DFT results

With r2SCAN, we obtain for CuAl5 in Pmmn, orthorhombic a calculated band-gap energy of 0.00 eV.
With PET-OMat-S+D3(BJ) (machine-learned potential), we obtain for ZrSiC2 in P3m1 (at 6 GPa) a volume per atom of 12.7 Å3/atom.
Calculations on Sn4S2SeTe in Pm with rev-vdW-DF2 yield a unit cell dimension a of 4.600 Å, a lattice parameter b of 4.161 Å, a c-axis lattice parameter of 11.60 Å, a D_calc of 5.575 g/cm^3, an avg. NN distance rNN of 2.710 Å and a ∠(a, c) of the conventional cell of 90.50 deg.
Calculations on HfSi7C4Ge4 in P3m1, trigonal with rev-vdW-DF2 yield a D_calc of 4.891 g/cm^3, an avg. NN distance rNN of 2.139 Å, a unit cell dimension a of 3.048 Å, a c-axis lattice parameter of 30.11 Å and an average distance from the Hf site to its 10 nearest neighbors of 2.952 Å.
Calculations on CrReO6 in P4/mmm (at 2.5 GPa) with r2SCAN yield a DOS at EF of 0.285 states/eV per atom.
With PBE+U, we obtain for KCoP2O7 in P-1, triclinic a unit cell dimension a of 6.683 Å, a lattice parameter b of 6.771 Å and a c-axis lattice parameter of 7.254 Å.
Calculations on ordered PbS0.4Se0.6 in R-3m, rhombohedral with PET-OMat-S (machine-learned potential) yield a VRH shear modulus G of 24.02 GPa, a Hill Young's modulus EH of 61.63 GPa, an elastic stiffness coefficient c11 of 78.26 GPa, an elastic stiffness coefficient c12 of 26.60 GPa, an elastic stiffness coefficient c13 of 37.64 GPa and an elastic stiffness coefficient c33 of 65.59 GPa.
Calculations on Ga5AlP6 in P3m1 (+1% biaxial strain in the (0001) plane) with PBE yield a volume per atom of 21.2 Å3/atom.
With PBEsol, we obtain for TiIrCo2 in P4/mmm, tetragonal a near-Fermi-level density of states (DOS, window half-width ≈ 0.2 eV) of 1.088 states/eV per atom, a Fermi velocity averaged over the Fermi surface of 3.056 10⁵ m/s, a VRH shear modulus G of 142.0 GPa, a Hill Young's modulus EH of 362.2 GPa, an elastic stiffness coefficient c11 of 387.1 GPa and an elastic stiffness coefficient c12 of 228.8 GPa.
With SevenNet-l3i5 (machine-learned potential), we obtain for Pb2TiNbO6 in P4/mmm, tetragonal a volume per atom of 13.2 Å3/atom.
When unstrained ZnS (sphalerite, F-43m) is measured, the density is 4.04 g/cm³ (CVD material). When unstrained ZnS (zincblende, F-43m) is measured, a = 5.409 Å (pure end member of linear composition fit). With PBEsol, we obtain for zincblende zinc sulphide in F-43m, cubic (+1.5% uniaxial strain along [111]) a unit cell dimension a of 5.373 Å, a D_calc of 4.173 g/cm^3, an avg. NN distance rNN of 2.324 Å, a shortest Zn–X distance (X in the first shell) of 2.324 Å, a first-shell Zn bond distance (max.) of 2.335 Å and an average lateral strain of -0.356 %.
With LDA, we obtain for Al2TaNbN4O2 in P1, triclinic (+2% biaxial strain in the (001) plane) an electron band mass of 2.62 m_0.
As measured, unstrained LaRh3 (R-3m) has a = 5.326, c = 26.46 Å (diffraction). With PBEsol, we obtain for LaRh3 in R-3m, rhombohedral (-2% uniaxial strain along [11-20]) a c-axis lattice parameter of 26.38 Å, a D_calc of 10.61 g/cm^3, an avg. NN distance rNN of 2.704 Å, a shortest Rh–X distance (X in the first shell) of 2.582 Å, a first-shell Rh bond distance (max.) of 2.756 Å and an average lateral strain of 0.764 %.
Calculations on Ti2CuAl in Cmmm with r2SCAN yield a volume per atom of 15.1 Å3/atom.
With PBE, we obtain for Sr2SnNbO6 in P4/mmm, tetragonal (remark: doubtful: it includes the strain energy of another functional's geometry) an enthalpy of formation of -2.47 eV per atom.
With PBEsol, we obtain for PdCo2 in I4/mcm, tetragonal a D_calc of 9.459 g/cm^3, an avg. NN distance rNN of 2.256 Å, a unit cell dimension a of 5.619 Å, a c-axis lattice parameter of 4.988 Å and an average distance from the Pd site to its 10 nearest neighbors of 2.514 Å.
Calculations on Cu2PbZrS4 in Pm with PET-OMat-S (machine-learned potential) yield an incompressibility of 60 GPa.
With MACE-MPA-0 (machine-learned potential), we obtain for GdCuInO4 in I4mm, tetragonal a lowest zone-center optical phonon frequency (negative if imaginary) of -73.45 cm⁻¹.
Calculations on CsRbPdIBr5 in Imm2, orthorhombic with HSE06@PBE yield a calculated minimum direct band gap of 1.202 eV.
With PBEsol, we obtain for IrAuZn2Ge2 in R3m, rhombohedral an enthalpy of formation of -0.13 eV per atom.
With HSE06@PBE, we obtain for RbInSiO4 in P63 a calculated minimum direct band gap of 4.584 eV.
Calculations on orthorhombic FeSe in Cmme (+1.5% biaxial strain in the (001) plane, other dimensions held) with rVV10 yield a net magnetization of 0.00 μB/atom.
With PBE+U, we obtain for Sr2MnV2O9 in P21, monoclinic a volume per atom of 14.3 Å3/atom.
With PBEsol, we obtain for a sheet of TiPt2S2Se4 (+1% uniaxial strain along a shortest lattice vector) a calculated minimum direct band gap of 0.761 eV.